## Al4CoIr2Pt2 [I4/mmm], (001) slab
r2SCAN meta-GGA results
work function: 5.34 eV

## As4Ho3O16Tl [Pmmn]
r2SCAN+rVV10, averaged at 300 K results
mean hole mass: 3.43 mₑ

## potassium tantalate [Pm-3m], (310) slab
r2SCAN meta-GGA results
surface energy: 1.11 J/m²

## MnPt2Zn2Al2 [R-3m]
r2SCAN meta-GGA results
density: 9.79 g/cm³
energy above competing phases: 7 meV/atom
cohesive energy: 4.24 eV/atom
states at Fermi level: 0.31 per eV per atom

## Mg2S3Sb2Sr4 [P-3m1], (01-12) slab
r2SCAN+rVV10 results
surface energy: 0.67 J/m²

## As3Ca2Mg2Pt [P63/mmc], neutral vacant Ca site (VCa)
r2SCAN meta-GGA results
change of the net moment by a vacancy: 0.00 μB

## half-Heusler TaFeSb [F-43m]
r2SCAN+rVV10 results
volume: 17.1 Å³ per atom

## Au2Sr3 [R-3]
r2SCAN+rVV10 results
volume: 32.5 Å³ per atom
experimental value: volume = 32.59 Å³/atom (diffraction)

## BeO7Si2Sn2 [P-421m]
DD-r2SCANH with spin-orbit coupling results
calculated band gap: 4.83 eV

## GeB3O6 [Pa-3]
r2SCAN meta-GGA results
shear modulus: 10 GPa
Young's modulus: 22 GPa

## B3Be2Cu3Te8 [P-4]
r2SCAN+rVV10 results
volume: 21.7 Å³ per atom

## Co5GaMn4 [P4/mmm]
r2SCAN meta-GGA results
net magnetic moment: 0.00 μB per atom

## AgAs2In3S2 [P-4m2], (001) slab
r2SCAN+rVV10 results
remark: may be polar
surface energy: 0.96 J/m²

## CrNb14O15 [Pmmm]
r2SCAN meta-GGA results
largest atomic moment: 2.24 μB
magnetisation: 0.00 T
size of the spin polarisation at Fermi level: 0.00 %
lead of parallel spins over the best other order: -55 meV per magnetic atom

## iridium diboride [Pmmn], (110) slab
r2SCAN meta-GGA results
surface energy: 1.02 J/m²

## CsO5Sc3 [R32]
r2SCAN meta-GGA results
calculated band gap: 4.41 eV

## AcO [P3m1], (0001) slab
r2SCAN+rVV10 results
surface energy: 0.57 J/m²

## thallium metaborate [R-3c]
r2SCAN meta-GGA results
calculated band gap: 3.18 eV

## gallium oxide [Pnma]
r2SCAN+rVV10 results
shear modulus: 81 GPa
Young's modulus: 213 GPa
experimental value: Ga2O3 (β, C2/m): shear modulus = 88 GPa (single crystal), Young's modulus = 261 GPa (single crystal, nanomechanical resonators)

## Cd2CuS4Tl [Pmn21]
r2SCAN+rVV10 results
density: 5.50 g/cm³
energy above competing phases: 20 meV/atom
cohesive energy: 3.21 eV/atom

## Al4Co3Li2 [I4/mmm], (001) slab
r2SCAN meta-GGA results
surface energy: 0.41 J/m²

## CdMgSe4Zn2 [I-4]
r2SCAN meta-GGA results
formation energy: -0.97 eV per atom

## F24In3Li2NaRh4 [R-3]
r2SCAN, with faces that a learned potential relaxed and DFT didn't results
formation energy of a 5 nm particle, from slabs that a learned potential relaxed and DFT didn't: -2.314 eV per atom

## CuPtZn2 [I4/mmm]
r2SCAN meta-GGA results
formation energy: -0.41 eV per atom

## La2AcBC2N [Cmcm]
r2SCAN meta-GGA results
net magnetic moment: 0.00 μB per atom

## Mn4AlSb4 [I4/m]
r2SCAN meta-GGA results
formation energy: -0.14 eV per atom

## MgZr4O9 [C2/m]
r2SCAN meta-GGA results
bulk modulus: 171 GPa

## TmTcN2 [Pnma], (103) surface
r2SCAN meta-GGA results
remark: on (103), C next to Tc, H to Tc and Tm
energy of CH4's fragments side by side in r2SCAN: -0.76 eV

## AlAu6S2 [P21/m]
r2SCAN meta-GGA results
volume: 19.6 Å³ per atom

## Fe4CoP4 [Cm]
r2SCAN meta-GGA results
formation energy: -0.31 eV per atom

## HfZr2Ge [P42/n], (310) surface
DFT (PBEsol) results
work function: 3.58 eV

## Al4O8Pb [C2/m], Li interstitial (Li_i)
r2SCAN meta-GGA results
binding energy of one added Li atom: 2.51 eV
voltage for one added Li atom: 2.51 V
volume that one added Li atom takes up: 7.0 Å³
change of the cell's net moment with one Li atom added: 1 μB